TiAuGa [F-43m], in the HfAuGa lattice / DFT-r2SCAN (remark: without LO-TO splitting) / maximum zone-center phonon frequency (no LO-TO splitting): 190 cm-1
beta-InSe [P63/mmc], +2% uniaxial strain along [1-100] / optB88-vdW (remark: without LO-TO splitting) / maximum zone-center phonon frequency (no LO-TO splitting): 212 cm-1; vs experiment: unstrained InSe (P63/mmc): highest zone-centre phonon 227 cm⁻¹ (micro-Raman at room temperature)
HfCu3 [Pm-3m], on the lattice of VCu3 / DFT-r2SCAN (remark: without LO-TO splitting) / maximum zone-center phonon frequency (no LO-TO splitting): 243 cm-1
HgHfN2 [R-3m] / DFT-PBEsol (remark: without LO-TO splitting) / maximum zone-center phonon frequency (no LO-TO splitting): 748 cm-1
Ni2Cu3 [C2/m] / MACE-MPA-0 (machine-learned potential) (remark: without LO-TO splitting) / maximum zone-center phonon frequency (no LO-TO splitting): 229 cm-1
3C-SiC [F-43m], +1% biaxial strain in the (111) plane / MACE-MPA-0 (machine-learned potential) (remark: without LO-TO splitting) / maximum zone-center phonon frequency (no LO-TO splitting): 738 cm-1; vs experiment: unstrained SiC (3C (zinc blende), F-43m): highest zone-centre phonon 797.5 cm⁻¹ (292 K, FTIR reflectance)
kesterite CZGS [I-4], (100) in-plane biaxial strain of +3% / PET-OMAD-S+D3(BJ) (machine-learned potential) (remark: without LO-TO splitting) / maximum zone-center phonon frequency (no LO-TO splitting): 366 cm-1
Ti4InAl [P-6m2] / MACE-MPA-0 (machine-learned potential) (remark: without LO-TO splitting) / maximum zone-center phonon frequency (no LO-TO splitting): 314 cm-1
tricalcium silicate (Ca3SiO5) [P-43m] / rigid-ion Morse (force field) (remark: without LO-TO splitting) / maximum zone-center phonon frequency (no LO-TO splitting): 949 cm-1
HfTiMnAu [P4mm], in the HfTiMnNi lattice / DFT-PBEsol (remark: without LO-TO splitting) / maximum zone-center phonon frequency (no LO-TO splitting): 351 cm-1
HgHfF6 [Fm-3m] / DFT-PBEsol (remark: without LO-TO splitting) / maximum zone-center phonon frequency (no LO-TO splitting): 642 cm-1
SrCuSn2Si [I4mm], in the SrPtSn2Si lattice / DFT-r2SCAN (remark: without LO-TO splitting) / maximum zone-center phonon frequency (no LO-TO splitting): 306 cm-1
SnSi4 [I-4m2] / DFT-HSE06 (remark: without LO-TO splitting) / maximum zone-center phonon frequency (no LO-TO splitting): 487 cm-1
Be4SO3 [Amm2], (001) in-plane biaxial strain of +1% / DFT-r2SCAN (remark: without LO-TO splitting) / maximum zone-center phonon frequency (no LO-TO splitting): 903 cm-1
GaAl3N4 [R3m], on the lattice of InAl3N4 / DFT-PBEsol (remark: without LO-TO splitting) / maximum zone-center phonon frequency (no LO-TO splitting): 735 cm-1
tetragonal silver thiogallate, (001) in-plane biaxial strain of -3% / DFT-r2SCAN (remark: without LO-TO splitting) / maximum zone-center phonon frequency (no LO-TO splitting): 366 cm-1; vs experiment: unstrained AgGaS2 (I-42d): highest zone-centre phonon 368.3 cm⁻¹ (E(TO) mode)
Y4PAsBi2 [P2/m], in the Sc4PAsBi2 lattice / DFT-PBEsol (remark: without LO-TO splitting) / maximum zone-center phonon frequency (no LO-TO splitting): 332 cm-1
In4NP3 [P3m1] / PET-MAD-S 1.6 (machine-learned potential) (remark: without LO-TO splitting) / maximum zone-center phonon frequency (no LO-TO splitting): 522 cm-1
Ga7P2As3Sb2 [R3m], in the In7P2As3Sb2 lattice / PET-MAD-S 1.6 (machine-learned potential) (remark: without LO-TO splitting) / maximum zone-center phonon frequency (no LO-TO splitting): 296 cm-1
CuGeBi [F-43m] / optB88-vdW (remark: without LO-TO splitting) / maximum zone-center phonon frequency (no LO-TO splitting): 118 cm-1
CaCuIn2 [Cmcm], at a pressure of 1 GPa / PET-OMat-S (machine-learned potential) (remark: without LO-TO splitting) / maximum zone-center phonon frequency (no LO-TO splitting): 179 cm-1
Hg2STe [Pmn2_1], at a pressure of 1.5 GPa / DFT (LDA) (remark: without LO-TO splitting) / maximum zone-center phonon frequency (no LO-TO splitting): 274 cm-1
Cu2CdGeSSe3 [Cm], at a pressure of 2 GPa / DFT-r2SCAN (remark: without LO-TO splitting) / maximum zone-center phonon frequency (no LO-TO splitting): 353 cm-1
ZnHg6Te7 [R3m] / DFT-r2SCAN (remark: without LO-TO splitting) / maximum zone-center phonon frequency (no LO-TO splitting): 177 cm-1